Computed values

Calculations on CsCl-type YRh with vdW-DF2 yield an average volume per atom of 22 Å^3/atom. Measurements on it find a volume of 19.77 Å³/atom (diffraction).
With r2SCAN, we obtain for Hf3Si2 (P4/mbm, #127) an average volume per atom of 18 Å^3/atom.
With LDA, we obtain for potassium sulfide (K2S) (Fm-3m, #225) an average volume per atom of 31 Å^3/atom. Experimentally, it has a volume of 33.65 Å³/atom (diffraction).
Calculations on Ba2GdInSe5 (Cmc21, #36) with PBEsol yield an average volume per atom of 29 Å^3/atom. In the lab, Ba2GdInSe5 (Cmc21) shows a volume of 29.57 Å³/atom (153 K, diffraction).
With revPBE, we obtain for MoSi2-type OsAl2 an average volume per atom of 14 Å^3/atom.
Calculations on Cs2Ag2TiS4 (P42/mcm, #132) with HSE06 yield an average volume per atom of 29 Å^3/atom. When it is measured, the volume is 27.35 Å³/atom (153 K, diffraction).
With r²SCAN0, we obtain for potassium hexaboride (KB6) (Pm-3m, #221) an average volume per atom of 11 Å^3/atom.
With r²SCAN+D3, we obtain for AlB2-type MgB2 (P6/mmm) an average volume per atom of 9 Å^3/atom. Measurements on it find a volume of 9.68 Å³/atom (diffraction).
With BEEF-vdW, we obtain for Cs2HfF6 (P-3m1) an average volume per atom of 22 Å^3/atom. In experiments on it, the volume is 19.65 Å³/atom (diffraction).
Calculations on spinel cadmium ferrite (Fd-3m, #227) with revTPSS yield an average volume per atom of 12 Å^3/atom.
With B3LYP, we obtain for barium nickel tantalate (Ba3NiTa2O9) (P-3m1, #164) an average volume per atom of 14 Å^3/atom. In experiments on it, the volume is 13.53 Å³/atom (diffraction).
Calculations on rock-salt hafnium carbide with PBEsol yield an average volume per atom of 12 Å^3/atom.